Task: estimate the DFT (PBEsol) result for PbSbAsO6 (No. 149).
Answer: hole mass (harmonic mean over directions) 0.639 m_e, shear modulus (Hill average) 50.43 GPa, Young's modulus (Hill average) 131.6 GPa, highest zone-centre vibration of the computed cell 671.5 cm⁻¹, energy of mixing from PbSb2O6 and PbAs2O6 in the P-31m structure 13.17 meV/atom and Poisson's ratio (Hill average) 0.304

Q: What does rev-vdW-DF2 give for a 2D slab of ordered Sn0.5Ge0.5Bi2Te4 (No. 12) (2 layers)?
A: The ionization energy is 5.08 eV.

Q: What does PBE+D3(BJ) give for RbAsO2 (No. 57)?
A: The volume is 19.6 Å³ per atom.
Experimentally, it has a volume of 19.13 Å³/atom (diffraction).

Q: What does DFT (PBE) give for the (11-20) face of niobium molybdenum nitride NbMoN2 (No. 156) (4.4 Å film)?
A: The surface energy is 2.46 J/m².

Q: What does optB88-vdW give for the Zr2CN (11-20) surface (No. 166) (6.5 Å film) (remark: doubtful: it includes the strain energy of another functional's geometry)?
A: The surface energy is 3.21 J/m².

Q: What does DFT (PBEsol) give for the hafnium molybdenum nitride HfMoN2 (No. 187)?
A: The density of states within about 0.4 eV of the Fermi level is 0.290 states/eV per atom.

Q: What does MACE-MPA-0 (machine-learned potential) give for the strontium tin titanium oxide Sr2SnTiO6 (No. 123)?
A: The formation energy is -2.81 eV per atom.

Q: What does r²SCAN+D3(BJ) give for a 2D slab of As2Te3 (No. 12) (3 layers)?
A: The ionization energy is 4.86 eV.

Q: What does WC give for a slab cut parallel to the (001) plane of NiCu4 intermetallic (about 11 Å thick ({311} on the underlying cubic axes), with Ag for the outermost Cu)?
A: The work function is 4.30 eV.

Q: What does MS2 give for Ti2CGa MAX phase?
A: The density of states within about 0.4 eV of the Fermi level is 0.361 states/eV per atom.

Task: estimate the PBEsol+D3(BJ) result for a neutral vacant lithium site in Li2MgPb intermetallic (No. 225) (32-atom cell) (remark: doubtful).
Answer: density of states within about 0.4 eV of the Fermi level 0.252 states/eV per atom

Task: estimate the HSE06@PBE result for the (1 0 0) face of zinc tin oxide ZnSnO3 (No. 12) (6.3 Å film).
Answer: ionization energy 7.62 eV

Task: estimate the rev-vdW-DF2 result for the zirconium platinum silicide ZrPtSi2 (No. 31) (remark: doubtful: it includes the strain energy of another functional's geometry).
Answer: formation energy -0.68 eV per atom

Q: What does DFT (PBE) give for the (10-10) face of CoNi2Al3 intermetallic (No. 164) (7.0 Å film) (remark: doubtful: it includes the strain energy of another functional's geometry)?
A: The surface energy is 2.11 J/m².

Task: estimate the DFT (PBEsol) result for an arsenic substitutional on antimony in gold antimonide Au5Sb (No. 155) (1 in 4) (remark: doubtful).
Answer: density of states within about 0.4 eV of the Fermi level 0.316 states/eV per atom

Task: estimate the MACE-MPA-0 (machine-learned potential) result for a neutral As interstitial in Ga6As5Sb (P1) (24-atom cell, from the pure elements).
Answer: formation energy 2.09 eV

Q: What does DFT (PBE) give for the cadmium lead selenide CdPb3Se4 (No. 221)?
A: The bulk modulus is 48 GPa.

Q: What does PET-OMat-S (machine-learned potential) give for Ti3Pt3Ge2Si (No. 156)?
A: The volume is 17.6 Å³ per atom.

Task: estimate the EAM (force field) result for CoNi3Ag4Cu8 intermetallic (No. 156).
Answer: bulk modulus 121 GPa

Q: What does r2SCAN meta-GGA give for the SnSi2CGe2 (11-20) surface (No. 156) (7.6 Å film)?
A: The mean distance to the nearest neighbour is 2.161 Å, the distance between the film's outermost nuclei is 6.763 Å and the shortest distance between two atoms is 1.771 Å.

Q: What does DFT-LDA give for RhCuAl4 (I422) (remark: doubtful)?
A: The density of states within about 0.2 eV of the Fermi level is 0.367 states/eV per atom.

Task: estimate the B3LYP result for an antimony substitutional on germanium in GeSi2N4 (No. 11) (1 in 4) (remark: doubtful).
Answer: net spin moment of the cell 0.500 μB and largest spin moment on one atom 0.098 μB

Q: What does DFT-LDA give for an oxygen substitutional on fluorine in silver gold fluoride AgAuF4 (No. 140) (12.5% O)?
A: The net spin moment of the cell is 0.983 μB and the largest spin moment on one atom is 0.280 μB.

Q: What does revPBE+D3(BJ) give for the rock salt SrS (1 1 0) surface (No. 225) (4.2 Å film)?
A: The theoretical smallest direct gap is 2.734 eV.
Experimentally, bulk SrS (NaCl type, Fm-3m) has a smallest direct gap of 4.83 eV (single crystal, 2 K, direct gap at X point).

Task: estimate the HSE06@PBE result for the cubic ZnS (1 1 0) surface (3.8 Å film).
Answer: theoretical band gap 3.99 eV
Measurements on bulk ZnS (sphalerite, F-43m) find a band gap of 3.6 eV.

Q: What does SCAN give for chalcopyrite CuAlS2 (No. 122)?
A: The theoretical band gap is 2.26 eV.
In experiments on it, the band gap is 3.5 eV (chalcopyrite, direct).

Q: What does PBE0@PBE give for a 2D slab of indium telluride InTe (No. 160) (2 layers)?
A: The theoretical smallest direct gap is 2.128 eV.
When InTe (P63/mmc) is measured, the band gap is 2.1 eV (film, 1 layer, scanning tunnelling spectroscopy).

Task: estimate the DFT (PBE) result for a slab cut parallel to the (110) plane of cadmium oxide CdO (about 14 Å thick, with Mg for the outermost Cd).
Answer: electron affinity 4.61 eV

Task: estimate the r2SCAN meta-GGA result for an indium substitutional on barium in barium gallium tantalum oxide Ba2GaTaO6 (No. 225) (1 in 8).
Answer: net spin moment of the cell 0.997 μB and largest spin moment on one atom 0.475 μB

Q: What does BLYP give for a neutral vacant gallium site in SrGa2 intermetallic (No. 191) (24-atom cell)?
A: The density of states within about 0.4 eV of the Fermi level is 0.469 states/eV per atom.

Task: estimate the r2SCAN meta-GGA result for the (010) surface of PtPdGeSi (P21/m) (3.6 Å film).
Answer: density of states within about 0.2 eV of the Fermi level 0.602 states/eV per atom

Task: estimate the DFT-LDA result for bcc In.
Answer: density of states at the Fermi level 0.469 states/eV per atom and mean Fermi velocity 14.32 10⁵ m/s